Computed values

When Co₂Ni₃Si₁₀ (space group Immm) is calculated with LDA, the heat of formation is -0.55 eV per atom.

We ran PBE on the (10-10) facet of MoN₂Ti (space group P-3m1) (4.9 Å film) and found that its electronic DOS in a window of about ±0.2 eV centered on the Fermi energy is 0.531 states/eV per atom.

We ran PBE+D3(BJ) on a 2D slab of ordered GaTe₀.₅Se₀.₅ (space group R3m) (3 layers) (remark: doubtful) and found that its E_vac − E_CBM is 3.88 eV.

When the (010) surface of Al5PAs3Sb (space group Cm) (4.1 Å film) is calculated with r2SCAN, the ionisation energy is 5.89 eV.

We ran PBE on the (110) facet of C₅Hf₆ (space group C2/m) (4.7 Å film) and found that its mean NN distance is 2.158 Å, its film thickness (nucleus to nucleus) is 3.646 Å and its closest atom–atom distance is 2.114 Å.

When AgInSeS (space group I212121) is calculated with PW91 (remark: doubtful: the gap is so narrow that the bands may be crossed or inverted), the calculated Eg is 0.10 eV.

We ran HSEsol on CdZn3O4 (space group P3m1) and found that its calculated widest gap in the density of states around EF is 1.549 eV and its calculated HOMO-LUMO gap is 1.549 eV. As measured, CdZn3O4 (alloy, P63mc) has a band gap of 2.46 eV (film, near-band-edge luminescence).

When the (110) facet of ordered Cd₀.₅Hg₀.₅Te (space group Pmc2₁) (11.9 Å film) is calculated with PBEsol, the E_vac − E_CBM is 4.32 eV.

When the (100) facet of ordered Zr₀.₅Hf₀.₅Se₂ (space group I-4m2) (10.5 Å film) is calculated with PBEsol, the γ_surf is 0.30 J m⁻².

When Ta substituting for Zr in ZrTi5 (space group P-6m2) (1 in 4) is calculated with PBEsol, the cell length a is 2.933 Å, the length of lattice vector c is 14.09 Å, the mean distance between the dopant and its 12 nearest neighbours is 2.968 Å and the relative change in volume per atom is -1.017 %.

We ran RPBE on a neutral Se-on-S antisite (site 2 of 3) in a sheet of SSeSn (27-atom cell) (remark: doubtful) and found that its E_vac − E_CBM is 5.11 eV.

We ran LDA on the neutral Al vacancy in AlInO₆Sc₂ (space group R3) (40-atom cell) and found that its net spin magnetisation per cell is 3 μB and its maximum atom-resolved spin moment is 0.453 μB.